{"compound": "Co4GeSi", "space_group": "P-6m2", "method": "PBE", "near-Fermi-level density of states (DOS, window half-width ≈ 0.2 eV) [states/eV per atom]": 1.023}
{"compound": "WMoO6", "space_group": "Cmm2", "system": "+3% uniaxial strain along [001], other dimensions held", "method": "PBE", "strain energy Es [meV per atom]": 3.899, "uniaxial stress σ (positive in tension) [GPa]": 2.930}
{"compound": "Ag2Hg", "space_group": "P63/mmc", "method": "PET-OMAD-S (machine-learned potential)", "bulk modulus B0 [GPa]": 95}
{"compound": "Hg2STe", "space_group": "P3m1", "method": "PBEsol", "V/N [Å^3/atom]": 30.0}
{"compound": "rutile MgF2", "space_group": "P42/mnm", "method": "MACE-MPA-0 (machine-learned potential)", "remark": "without LO-TO splitting", "ω_max(Γ) [1/cm]": 484, "expt.": "highest zone-centre phonon = 511.2 cm⁻¹ (rutile, single crystal, 300 K, Raman spectroscopy)"}
{"compound": "LuRu3C", "space_group": "Pm-3m", "system": "biaxial ε∥ = -1.2%, (110) plane", "method": "SevenNet-0 (machine-learned potential)", "strain energy Es [meV per atom]": 3.219, "mean in-plane stress σ∥ (positive = tensile) [GPa]": -3.063}
{"compound": "Mn2ZnAl", "space_group": "P4/mmm", "system": "ε_[001] = -1.6%, uniaxial", "method": "PBEsol", "lattice parameter a [angstrom]": 2.722, "c [angstrom]": 6.862, "density ρ [g/cc]": 6.606, "average nearest-neighbor distance [angstrom]": 2.578, "shortest center-to-vertex distance in the Mn coordination polyhedron [angstrom]": 2.578, "longest Mn bond length in the first coordination shell [angstrom]": 2.722}
{"compound": "rutile NiF2", "method": "PBEsol+U", "magnetic moment per atom [Bohr magnetons per atom]": 0.00}
{"compound": "sulvanite Cu3NbSe4", "method": "LDA", "formation energy per atom [eV per atom]": -0.48}
{"compound": "Hf3Mo3C2N4", "space_group": "P3m1", "method": "PET-MAD-S 1.6 (machine-learned potential)", "lowest optical-branch frequency at the BZ center (negative for an imaginary mode) [1/cm]": 64.49}
{"compound": "Fe7CoNi6", "space_group": "P4/mmm", "method": "MACE-MPA-0 (machine-learned potential)", "V/N [Å^3/atom]": 11.4}
{"compound": "hexagonal diamond Si", "space_group": "P63/mmc", "method": "Tersoff (force field)", "V/N [Å^3/atom]": 20.0, "expt.": "Si (Fd-3m): volume = 20.02 Å³/atom (300 K, diffraction)"}
{"compound": "NaLiY2Te4", "space_group": "Cm", "method": "PBEsol", "computed bandgap [eV]": 0.64}
{"compound": "Zn2SSe", "space_group": "P3m1", "method": "PBEsol", "remark": "without LO-TO splitting", "ω_max(Γ) [1/cm]": 331}
{"compound": "AgAlTe2", "space_group": "R3m", "method": "LDA", "V/N [Å^3/atom]": 24.0, "expt.": "AgAlTe2 (I-42d): volume = 29.31 Å³/atom (diffraction)"}
{"compound": "TiS2", "system": "isolated sheet, keeping the ZrS2 lattice", "method": "r2SCAN", "conduction band minimum below the vacuum level [eV]": 5.83}